crystal & space group & theory & result & lab value \\
\hline
BaTl₂ & P6₃/mmc & r²SCAN+rVV10 & calculated density 9.01 g/cm3; E_compound − E_competing phases -72 meV per atom; atomisation energy per atom 2.84 eV per atom; electronic DOS g(E_F) 0.10 per eV per atom & - \\
ThAgTl & P6₃mc & isotropic Eliashberg theory in PBEsol & isotropic Migdal–Eliashberg critical temperature 0.0 K & - \\
Pr2Pt8B & P-6m2 & r²SCAN+rVV10 & signed spin polarisation of the current (majority +, minority −) 0.0 %; r.m.s. velocity on the Fermi surface 4.19 10⁵ m/s; minimum plasma frequency over all directions 3.06 eV; ρλ product 18.7 10⁻¹⁶ Ω m²; ρλ figure of merit along the optimum axis 13.6 10⁻¹⁶ Ω m²; ρλ along the worst axis 22.9 10⁻¹⁶ Ω m² & - \\
Hg₃ZrS₂Cl₆ & P2₁/c & HSE06+D3 & volume per atom 25.6 Å3/atom & volume = 26.16 Å³/atom (diffraction) \\
Rb₂KSiHS₃ & Cm & DFT-LDA & calculated density 2.87 g/cm3 & - \\
Ta9Cd2C9 & I4/mmm & r²SCAN & calculated density 13.24 g/cm3; atomisation energy per atom 7.65 eV per atom; electronic DOS g(E_F) 0.288 per eV per atom & - \\
TlHgF & P4mm & r²SCAN with spin-orbit coupling & r²SCAN spin-splitting energy ΔE at the CBM 31 meV; r2SCAN share of the spin texture along one axis near the VBM 50 %; VB-edge spin splitting Δ_v from r2SCAN 4 meV; Rashba spin-orbit coupling strength at the top of the valence band in r2SCAN 0.31 eV Å; ΔE_valley (VBM, r2SCAN) 0.000 meV & - \\
Mg₂In & P-62m & r²SCAN & r2SCAN electron-phonon resistivity at 300 K in the lowest-resistivity direction 9.80 μΩ-cm; resistivity ratio of the least conductive to the most conductive direction at the r2SCAN level 1.63; phonon-limited resistivity at 77 K from the Ziman formula (r2SCAN) 2.60 μΩ-cm; r2SCAN relative temperature coefficient of the electron-phonon resistivity, d(ln ρ)/dT, at 300 K 0.35 % per K; Drude relaxation time at 300 K (r2SCAN) 9.7 fs; unscreened plasma frequency ω_p from the r²SCAN functional 6.18 eV & - \\
YbZnAlH & P4/nmm & GGA-PBEsol & electrical resistivity at 300 K 12.8 μΩ-cm & - \\
anatase (TiO₂) & - & PET-OMAD, Reuss's bound at 300 K (on a structure that the potential relaxed and DFT didn't) & K_R (300 K, MLIP) 163 GPa & bulk modulus = 179 GPa (anatase, single crystal, 298 K, high-pressure single-crystal X-ray diffraction) \\
LiBaInAs₂ & P3m1 & HSE & volume per atom 26.9 Å3/atom & - \\
Na₂BaZrS₄ & I-42d & r²SCAN & heat of formation -1.83 eV per atom & - \\
ZnGa₂P₄ & Pna2₁ & r²SCAN & volume per atom 20.1 Å3/atom & - \\
ThCoH₈ & Fm-3m & r²SCAN & calculated density 7.77 g/cm3; atomisation energy per atom 2.98 eV per atom; electronic DOS g(E_F) 0.317 per eV per atom & - \\
ScPtAs & F-43m & HSE06 with spin-orbit coupling & bandgap calculated using HSE06 with SOC 0.23 eV; E_inv (HSE06, negative for inverted bands) -0.68 eV & - \\
KBiTi2O6 & R3 & r²SCAN & calculated band gap 2.98 eV & K0.5Bi0.5TiO3 (alloy, P4mm): optical gap = 3.01 eV (ceramic, direct, UV-visible) \\
NaAgSc2O4 & P-3m1 & r²SCAN+rVV10 & heat of formation -2.85 eV per atom & - \\
InVO₄ & Cmcm & r²SCAN & heat of formation -2.28 eV per atom & - \\
LiBaSb & P-6m2 & r²SCAN+rVV10 & net spin moment 0.00 μ_B/atom & - \\
TlZnMoO4(OH) & Pnma & r²SCAN & volume per atom 13.7 Å3/atom & - \\
WO₂Cl₂·H₂O & Pmn2₁ & r²SCAN+rVV10 & Raman shift of the most intense peak 636 1/cm; scattering efficiency S of the strongest band at Raman shifts above 50 cm⁻¹ 3011.9 10⁻⁹ per cm and steradian; Raman efficiency summed over all non-longitudinal modes above 50 cm⁻¹ 8535.1 10⁻⁹ per cm and steradian; integrated intensity of the dominant Raman line normalised to the sum over all lines above 50 cm⁻¹ (LO lines excluded) 35 %; maximum phonon frequency ω_max at the Gamma point (no NAC) 3744 1/cm & - \\
antiperovskite Sr₃BiN & - & strained cells' stresses (r²SCAN+rVV10) & input longitudinal modulus for the AMSET calculation 105 GPa & - \\
Zr₅PdBi₃ & P6₃/mcm & r²SCAN & calculated band gap 0.00 eV & - \\
AuInS₂ & R-3m & r²SCAN & elastic shear modulus 16.2 GPa; Young's modulus E 45.1 GPa & - \\